r²SCAN gives Zr4RhCu3 (R-3m) a volume per atom of 17.4 Å³/atom. r²SCAN predicts that Sc2Au17 (R-3m) has a volume per atom of 19.4 Å³/atom. r²SCAN predicts that Sr2Cu3AuSn4 (P-4m2) has a volume per atom of 22.8 Å³/atom. r²SCAN predicts that LaMnSi2 (Cmcm) has a volume per atom of 19.6 Å³/atom. In the lab, LaMnSi2 (Cmcm) shows a volume of 18.86 Å³/atom (293 K, diffraction). r²SCAN+U gives LiCrSi2O6 pyroxene (P21/c) a volume per atom of 10.1 Å³/atom. In experiments on LiCrSi2O6 (C2/c), the volume is 10.15 Å³/atom (335 K, diffraction). r²SCAN gives Mg6Zn5 (C2/m) a volume per atom of 18.5 Å³/atom. r²SCAN+rVV10 predicts that C13H9ClN4OS (P-1) has a volume per atom of 10.5 Å³/atom. r²SCAN predicts that PbCeCuSe4 (P21/m) has a volume per atom of 24.8 Å³/atom. r²SCAN+rVV10 gives Rb2CdSnBr6 (R-3) a volume per atom of 34.4 Å³/atom. r²SCAN+rVV10 predicts that KEuPS4 (P21/m) has a volume per atom of 24.9 Å³/atom. In experiments on KEuPS4 (Pnma), the volume is 25.82 Å³/atom (168 K, diffraction). r²SCAN+U+rVV10 gives Co(H2PO2)Cl·H2O (Pbca) a volume per atom of 11.2 Å³/atom. In experiments on it, the volume is 11.50 Å³/atom (diffraction). r²SCAN gives CuInGa5 (P4/mmm) a volume per atom of 18.5 Å³/atom. r²SCAN predicts that La3Pt4Ge2Si2 (Immm) has a volume per atom of 20.9 Å³/atom. r²SCAN+U+rVV10 gives V3TeCl7 (P3m1) a volume per atom of 24.4 Å³/atom. r²SCAN gives LaPt3Si2 (C2/m) a volume per atom of 18.1 Å³/atom. r²SCAN gives LaY2Pt (Cmcm) a volume per atom of 29.5 Å³/atom.